DFT results

crystal  space group  case  method  average volume per atom [A^3/atom]  experimental value
Ba2IrO4  I4/mmm  under biaxial strain of +1.6% in the (100) plane  HSE  15.3  -
LaCu6As2  P4/mmm  -  GGA-PBEsol  15.1  -
LaCu2AsP  Fmm2  -  PET-OMat-S (machine-learned potential)  17.9  -
Ga4BAs4Sb  R3m  -  GGA-PBEsol  22.0  -
C20H20AsF6O4S12  P-1  at 3 GPa  r2SCAN+D3(BJ)  10.3  C20H20AsF6O4S12 (P-1) at ambient pressure: volume = 12.47 Å³/atom (293 K, diffraction)
ordered In0.8Ga0.2N  I-4  -  GGA-PBEsol  14.6  -
Ti4O5  I4/m  -  HSE12s  9.8  -
NbTiSn2Se8  C2/m  -  PET-OMat-S (machine-learned potential)  26.5  -
Ta5WRu6  Immm  -  HSEsol  15.2  -
Sc3Ir2Cd3  P-62m  -  DFT-LDA  18.2  -
C2H8N4O3  P21/c  pressure: 1 GPa  HSE06+D3(BJ)  8.1  C2H8N4O3 (P21/c) at ambient pressure: volume = 8.65 Å³/atom (293 K, diffraction)
Pd2Co3Ni2  R3m  -  GGA-PBEsol  11.8  -
ordered Cd0.25Zn0.75O  R-3m  under biaxial strain of +2% in the (0001) plane  r²SCAN  10.8  -
Pb3HgS4  P4/mmm  -  DFT-LDA  23.8  -
YIr3Si2  P6/mmm  -  PET-OMat-S (machine-learned potential)  16.4  -
C6H4N2O4  P21/c  at 1.5 GPa  r2SCAN+D3(BJ)  9.4  C6H4N2O4 (P21/c) at ambient pressure: volume = 10.37 Å³/atom (90 K, diffraction)
LiErS2  R-3m  -  CHGNet 0.3.0 (machine-learned potential)  20.1  -
ScMo5  C2/m  -  r²SCAN  16.2  -
TlSe-type InGaTe2  I4/mcm  +2% uniaxial strain along [100]  TM  28.5  -
TaAl8  I4/mmm  -  optPBE-vdW  16.6  -
Ni2CrS4  I-42m  -  r2SCAN+rVV10  18.2  -
CePtPO  P4/nmm  pressure: 4 GPa  SCAN+rVV10  15.2  -
Cs3Ag2Cl3IBr  I-4m2  -  r²SCAN  39.3  -
C4H6N2O4  P-1  pressure: 2 GPa  r2SCAN+D3(BJ)-ATM  8.0  C4H6N2O4 (P-1) at ambient pressure: volume = 9.08 Å³/atom (150 K, diffraction)